compound  symmetry  system  functional  remark  result  observed
half-Heusler YbNiSb  -  biaxially strained by +2.4% in the (001) plane, cell otherwise fixed  DFT (PBEsol)  -  average nearest-neighbor distance 2.755 Å; minimum first-shell distance around Ni 2.755 Å; longest center-to-vertex distance in the Ni coordination polyhedron 2.755 Å  -
TiO2  P3121  -  GLLB-SC  -  calculated lowest direct bandgap 5.803 eV  TiO2 (anatase, I41/amd): smallest direct gap = 3.5 eV
ZrSeTe  R3m, rhombohedral  in the MoSeTe lattice  optB88-vdW  -  electronic density of states near the Fermi level (within about 0.2 eV) 0.944 states/eV per atom; mean carrier speed at the Fermi energy 2.868 10⁵ m/s  -
diaspore (HAlO2)  Pnma  -  MACE-MPA-0 (machine-learned potential)  -  volume per atom 7.6 A^3/atom  volume = 7.38 Å³/atom (diffraction)
Ca3SnSe4  Pmmm, orthorhombic  -  r2SCAN meta-GGA  -  electron effective mass m* 0.17 m0  -
Ta3WMo2  Amm2, orthorhombic  uniaxial strain ∥ [010]: -2.25%  PET-OMat-S (machine-learned potential)  -  volume per atom 16.9 A^3/atom  -
RuCo5  P2/m, monoclinic  uniaxial strain ∥ [010]: -0.5%  revPBE  -  calculated band gap 0.00 eV  -
Pb2Se2VO8Cl  P21, monoclinic  shear strain of +2.25% between the [010] and [100] directions  GLLB-SC  -  calculated lowest direct bandgap 2.156 eV  -
BaSrPd4P4  C2/m, monoclinic  -  PET-OMAD-S (machine-learned potential)  -  bulk modulus B 109 GPa  -
Sn4S7Se  R3m, rhombohedral  uniaxial strain ∥ [11-20]: -1.2%  DFT (PBEsol)  -  cell parameter along the c axis 17.93 Å; density 4.607 g/cm³; average nearest-neighbor distance 2.578 Å; minimum first-shell distance around Se 2.681 Å; longest center-to-vertex distance in the Se coordination polyhedron 2.692 Å; mean transverse normal strain 0.268 %  -
ZrTiN  Pmn21, orthorhombic  -  LAK  doubtful: it includes the strain energy of another functional's geometry  E_f -1.24 eV/atom  -
Ta2Nb2TiWN6  P-6  -  PET-OMat-S (machine-learned potential)  -  E_f -1.05 eV/atom  -